## Ga$_2$TeSe in P3m1, No. 156, ε_[11-20] = +0.8%, uniaxial
PBE+D3(BJ) results
mean atomic volume: 27.3 Å³ per atom

## CaRuO$_3$ in Imma, No. 74
GGA-PBE results
density of states N(E) averaged over approximately E$_F$ ± 0.4 eV: 0.525 states/eV per atom
spin polarisation near the Fermi level: -31.92 %
largest local magnetic moment (spin contribution): 1.237 μB

## InAl2 in I4/mmm
PET-OMAD-S (machine-learned potential) results
single-crystal elastic constant C44: 6.84 GPa
Poisson's ratio (Voigt–Reuss–Hill average): 0.410
longitudinal sound velocity v$_l$ (polycrystalline): 3.846 km/s
aggregate shear-wave velocity V$_S$: 1.501 km/s
θ$_D$ from elastic constants: 188.7 K

## SnGeSe$_2$, atomically thin sheet, in-plane uniaxial ε = +3.2%, ⊥ shortest lattice translation, other dimensions kept constant
HSE results
remark: doubtful
VBM depth below vacuum: 4.52 eV

## AuCuF$_2$ in R3m, No. 160, under 1.5 GPa
GGA-PBE results
mean Fermi velocity ⟨v$_F$⟩: 0.954 10⁵ m/s
largest local magnetic moment (spin contribution): 0.186 μB

## SiGe in Cm
DFT-LDA results
theoretical min. direct gap: 0.919 eV

## Ga5BN6 in R3
r²SCAN results
mean atomic volume: 10.3 Å³ per atom

## BiSbSe$_3$, atomically thin sheet, biaxial strain ε$_∥$ = +2%
GGA-PBEsol results
remark: without LO-TO splitting
highest Γ-point phonon frequency: 190 cm⁻¹

## Cd3Se2Te in P63mc
WC results
remark: doubtful: the gap is so narrow that the bands may be crossed or inverted
theoretical min. direct gap: 0.046 eV

## Sn2AsBr in Pmn2_1
DFT-LDA results
remark: doubtful: the gap is so narrow that the bands may be inverted
m$_h$* (harmonic average over directions): 0.272 m₀

## CrFeNi$_2$ in Pmmm, No. 47
GGA-PBE results
formation energy per atom: 0.01 eV per atom

## MoSSe, sheet, +1.5% uniaxial strain in its plane, at right angles to a shortest lattice vector, other dimensions held
GGA-PBEsol results
effective mass of electrons: 0.50 m₀

## FeCoPdNi in Pmmm, -3% uniaxial strain along [100]
GGA-PBEsol results
total magnetic moment per atom: 1.37 μB/atom
measured: unstrained FeCoPdNi (alloy, Fm-3m): saturation moment per atom 1.453 μB (50 K, isothermal magnetization)

## B3P2As in I-4m2, -0.5% uniaxial strain along [100]
HSE06@PBE results
theoretical VBM–CBM gap: 1.81 eV

## AlZn in Pmma, No. 51
GGA-PBE results
D$_{calc}$: 4.730 g cm⁻³
mean nearest-neighbour distance: 2.753 Å
cell parameter a: 4.802 Å
unit cell dimension b: 2.863 Å
unit-cell parameter c: 4.717 Å
⟨d$_{NN}$⟩ (Al site, 12-fold coordination): 2.844 Å

## Ga$_2$Al$_2$N$_3$As in Cm, No. 8, (010)-plane biaxial strain: +3%
r²SCAN results
density of states N(E) averaged over approximately E$_F$ ± 0.2 eV: 0.079 states/eV per atom

## SnSiO$_4$ in Cmmm, No. 65, under 5 GPa
GGA-PBEsol results
cell parameter a: 6.234 Å
unit cell dimension b: 6.384 Å
unit-cell parameter c: 2.941 Å
D$_{calc}$: 5.980 g cm⁻³
mean nearest-neighbour distance: 1.827 Å
⟨d$_{NN}$⟩ (Sn site, 6-fold coordination): 2.027 Å

## YNbO4 in P21/c, -1.2% uniaxial strain along [001]
revPBE results
theoretical VBM–CBM gap: 2.13 eV
measured: unstrained YNbO4 (C2/c): band gap 4.4 eV (transmittance)

## HfZr$_2$TiO$_8$ in I-42m, No. 121, ε_[100] = -3%, uniaxial
GGA-PBEsol results
theoretical min. direct gap: 3.566 eV

## WZ InAs, (0001)-plane biaxial strain: +3%
PET-OMAD-S (machine-learned potential) results
elastic strain energy: 16.14 meV/atom
avg. in-plane stress (+ = tension): 2.958 GPa

## 4H-SiC, ε_[0001] = -2.4%, uniaxial
HSE results
theoretical VBM–CBM gap: 3.16 eV
measured: unstrained SiC (4H, P63mc): band gap 3.27 eV (indirect)

## MgZn$_5$Se$_6$ in Pmm2, No. 25
GGA-PBEsol results
static relative permittivity: 9.7

## Ba$_3$ZrPb$_2$O$_9$ in P-3m1, No. 164, using the Ba$_3$ZrTi$_2$O$_9$ cell parameters
GGA-PBEsol results
mean nearest-neighbour distance: 2.172 Å
⟨d$_{NN}$⟩ (Pb site, 6-fold coordination): 2.038 Å

## HfTiNb$_2$N$_4$ in Pmm2, No. 25, (001)-plane biaxial strain: +0.75%
PET-MAD-S 1.6 (machine-learned potential) results
elastic strain energy: 1.661 meV/atom
avg. in-plane stress (+ = tension): 3.270 GPa